1. zirconium titanate [Cmmm]: PET-OMAD-S (machine-learned potential) atomic volume 11.5 Å³/atom
2. LiSbO2 [P3m1], at 4 GPa: LDA (remark: doubtful: the gap is so narrow that the bands may be inverted) mh* (harmonic average over directions) 0.121 m₀
3. monoclinic dilithium sulfate, -2.25% uniaxial strain along [010], other dimensions held: r2SCAN (remark: doubtful) mh* (harmonic average over directions) 5.833 m₀
4. In3Ge [Fm-3m]: PBEsol atomic volume 23.8 Å³/atom
5. SnGeBi4Te8 [C2/m]: MACE-MPA-0 (machine-learned potential) Hill shear modulus 8.36 GPa, Young's modulus (Voigt–Reuss–Hill average) 23.31 GPa, Poisson's ratio (Voigt–Reuss–Hill average) 0.395, longitudinal wave velocity of the polycrystalline aggregate 2.550 km/s, speed of sound (shear waves, polycrystal) 1.064 km/s, Debye temperature ΘD from the average sound velocity 111.8 K
6. Ti2AlC MAX phase [P63/mmc]: LDA atomic volume 13.4 Å³/atom
7. rock-salt strontium monoselenide [Fm-3m], -2.4% uniaxial strain along [001]: PBEsol atomic volume 29.2 Å³/atom; vs measured: unstrained SrSe (Fm-3m): volume 30.23 Å³/atom (diffraction)
8. SiGe [P63/mmc]: PBE avg. Fermi velocity vF 11.68 10⁵ m/s, relative energy vs. the P21 polymorph 330.9 meV per atom
9. PdNiGe2 [Pmn21], +2.25% biaxial strain in the (001) plane: rev-vdW-DF2 density of states within about 0.2 eV of the Fermi energy 0.305 states/eV per atom
10. Ga2InNSb2 [P3m1]: AM05 (remark: doubtful: it includes the strain energy of another functional's geometry) formation energy 0.24 eV per atom
11. AlSn [Pm-3m]: PBE+D3(BJ) density of states within about 0.2 eV of the Fermi energy 0.506 states/eV per atom
12. ScGa2AlN4 [P-42m], +1% biaxial strain in the (001) plane: GW (G₀W₀@PBEsol) calculated E_gap 3.67 eV